First-principles data

crystal, space group, system, functional, result, experiment
SrZnCl4, I41/a, -, r2SCAN+D3(BJ)-ATM, formation energy per atom -2.18 eV per atom, -
GaO (gallium(II) oxide), Immm, "biaxial ε∥ = +3%, (001) plane", DFT (r2SCAN), average volume per atom 14.0 Å3/atom, -
CoInSn4, P4/mmm, -, DFT (r2SCAN), mean density of states in a window of roughly ±0.2 eV centred on EF 0.588 states/eV per atom; polarization-averaged intraband plasma energy 4.933 eV; basal-plane Drude plasma energy ħω_p 5.024 eV; intraband plasma energy for polarisation parallel to the c axis 4.746 eV; ⟨ρλ⟩ (orientational average) 14.07 10⁻¹⁶ Ω m²; product of resistivity and electron mean free path in the ab plane 14.22 10⁻¹⁶ Ω m², -
BeZnS2, P-4m2, +3% uniaxial strain along [001], DFT-PBEsol, E_strained − E_unstrained 3.890 meV per atom; σ_uniaxial (tensile > 0) 2.727 GPa, -
NbPt2, I4/mmm, -, PET-OMAD-S (machine-learned potential), average volume per atom 15.9 Å3/atom, NbPt2 (Immm): volume = 15.60 Å³/atom (diffraction)
Cd5SSe2Te2, R3m, -, DFT-PBEsol, formation energy per atom -0.48 eV per atom, -
PdGaSn, F-43m, -, DFT-PBEsol, average volume per atom 19.7 Å3/atom, -
Rb2MgCdF6, Fm-3m, -, DFT (LDA), electron effective mass 0.49 m0, -